Q: What does PBE give for CrAl$_{5}$ [No. 182]?
A: The volume is 14.7 Å³ per atom.

Q: What does PBE give for PbZnS2 [R3m]?
A: The volume is 26.7 Å³ per atom.

Q: What does LDA give for Ge2Sb2S5 [Cm]?
A: The volume is 22.0 Å³ per atom.

Task: estimate the PET-OMat-S (machine-learned potential) result for ZrMoH [No. 38].
Answer: volume 13.5 Å³ per atom

Q: What does GFN1-xTB (tight binding) give for ordered Ga$_{0.75}$Al$_{0.25}$As [No. 121] (+2% uniaxial strain along [100])?
A: The volume is 23.6 Å³ per atom.

Q: What does PBE+D3(BJ) give for InTe [No. 187]?
A: The volume is 35.2 Å³ per atom.
Experimentally, InTe (Fm-3m) has a volume of 29.22 Å³/atom (diffraction).

Task: estimate the PET-OMat-S (machine-learned potential) result for WReO$_{6}$ [No. 123].
Answer: volume 14.0 Å³ per atom

Task: estimate the EAM (force field) result for ordered W$_{0.5}$Mo$_{0.5}$ [No. 65] (+3% biaxial strain in the (010) plane).
Answer: volume 16.4 Å³ per atom